1. kesterite Cu2ZnGeS4 (I-4): DFT-r2SCAN ratio of bulk to shear moduli (K/G) 2.21, longitudinal sound velocity vL 5.50 km/s, shear wave velocity 2.92 km/s, average sound speed v_avg 3.26 km/s, ΘD 367 K, minimum lattice contribution to the thermal conductivity 0.90 W m-1 K-1; vs experiment: Cu2ZnGeS4 (I-42m): Debye temperature = 340 K (polycrystal, from elastic constants, from ultrasonic pulse-echo speeds of sound)
2. hexagonal MgCo₃B₂ (P6/mmm): DFT-r2SCAN nearest-neighbour Co–B distance 1.99 Å, shortest Mg–Mg distance 2.70 Å